With DFT (r2SCAN), we obtain for tetragonal BaRu2Sb2 (I4/mmm, #139) (remark: without LO-TO splitting) a highest zone-center phonon frequency of 243 cm⁻¹.
Calculations on hcp Ag ((11-20) in-plane biaxial strain of -1%) with hybrid DFT (HSE06) (remark: without LO-TO splitting) yield a highest zone-center phonon frequency of 168 cm⁻¹.
Calculations on WAl5 (R32) (+1.2% uniaxial strain along [1-100]) with PET-MAD-S 1.6 (machine-learned potential) (remark: without LO-TO splitting) yield a highest zone-center phonon frequency of 393 cm⁻¹.
With GFN1-xTB (tight binding), we obtain for Sn5Ge2Si3 (R3m) (remark: without LO-TO splitting) a highest zone-center phonon frequency of 361 cm⁻¹.
With DFT (r2SCAN), we obtain for K2NiF4-type Rb2ZnF4 (remark: without LO-TO splitting) a highest zone-center phonon frequency of 370 cm⁻¹.
Calculations on Hg2Zn4TeSSe4 (C2) with DFT (r2SCAN) (remark: without LO-TO splitting) yield a highest zone-center phonon frequency of 289 cm⁻¹.
Calculations on hexagonal PbTe (P63/mmc, #194) with PET-OMat-S (machine-learned potential) (remark: without LO-TO splitting) yield a highest zone-center phonon frequency of 100 cm⁻¹. Experiment gives PbTe (Fm-3m) a highest zone-centre phonon of 31.7 cm⁻¹ (a transverse optical mode, at 300 K).
Calculations on rhombohedral MoB3 (R-3m, #166) ((0001) in-plane biaxial strain of +0.8%) with CHGNet 0.3.0 (machine-learned potential) (remark: without LO-TO splitting) yield a highest zone-center phonon frequency of 729 cm⁻¹.
With DFT-LDA, we obtain for TiAs (P-6m2) (-3% biaxial strain in the (0001) plane) (remark: without LO-TO splitting) a highest zone-center phonon frequency of 312 cm⁻¹.
Calculations on monoclinic Ga2Al2P3Sb (C2, #5) (lattice parameters set to Ga2Al2As3Sb values) with DFT (r2SCAN) (remark: without LO-TO splitting) yield a highest zone-center phonon frequency of 383 cm⁻¹.
With vdW-DF3-opt1, we obtain for rhombohedral SrMgSe2 (R-3m, #166) (remark: without LO-TO splitting) a highest zone-center phonon frequency of 251 cm⁻¹.
Calculations on trigonal Ir2Si3 (P-3m1, #164) with DFT (PBEsol) (remark: without LO-TO splitting) yield a highest zone-center phonon frequency of 356 cm⁻¹.
With DFT (PBEsol), we obtain for orthorhombic Ir2PtZn4 (Cmmm, #65) (remark: without LO-TO splitting) a highest zone-center phonon frequency of 258 cm⁻¹.
With DFT (PBEsol), we obtain for hexagonal Zr6NiGa2 (P-62m, #189) (2 GPa) (remark: without LO-TO splitting) a highest zone-center phonon frequency of 228 cm⁻¹.
Calculations on MgCd3S3Se (P3m1) (at 4 GPa) with hybrid DFT (HSE06) (remark: without LO-TO splitting) yield a highest zone-center phonon frequency of 344 cm⁻¹.
With MACE-MPA-0+D3(BJ) (machine-learned potential), we obtain for rhombohedral K2BaMo2O8 (R-3m, #166) (remark: without LO-TO splitting) a highest zone-center phonon frequency of 859 cm⁻¹.
With DFT (r2SCAN), we obtain for rhombohedral MgSiN2 (R3m, #160) (remark: without LO-TO splitting) a highest zone-center phonon frequency of 1066 cm⁻¹. Experimentally, MgSiN2 (wurtzite-derived orthorhombic, Pna21) has a highest zone-centre phonon of 1026 cm⁻¹ (powder, Raman).
With SevenNet-l3i5+D3(BJ) (machine-learned potential), we obtain for cubic CaLa2O4 (Fd-3m, #227) (remark: without LO-TO splitting) a highest zone-center phonon frequency of 495 cm⁻¹.
With DFT (PBEsol), we obtain for L21 VMn2Si (7.5 GPa) (remark: without LO-TO splitting) a highest zone-center phonon frequency of 393 cm⁻¹.
With PET-OMAD-S (machine-learned potential), we obtain for cubic ZrV3C4 (Pm-3m, #221) (lattice parameters set to TaV3C4 values) (remark: without LO-TO splitting) a highest zone-center phonon frequency of 838 cm⁻¹.
Calculations on cubic perovskite BaMoO3 (Pm-3m, #221) with PET-OMAD-S (machine-learned potential) (remark: without LO-TO splitting) yield a highest zone-center phonon frequency of 538 cm⁻¹.
With DFT (PBEsol), we obtain for monoclinic MgCu2SiSeTe3 (Cm, #8) (remark: without LO-TO splitting) a highest zone-center phonon frequency of 366 cm⁻¹.
Calculations on LiFeI4 (I-4) with HISS (remark: not the ground state; without LO-TO splitting) yield a highest zone-center phonon frequency of 277 cm⁻¹.
Calculations on D022 TaAl3 with DFT (r2SCAN) (remark: without LO-TO splitting) yield a highest zone-center phonon frequency of 368 cm⁻¹.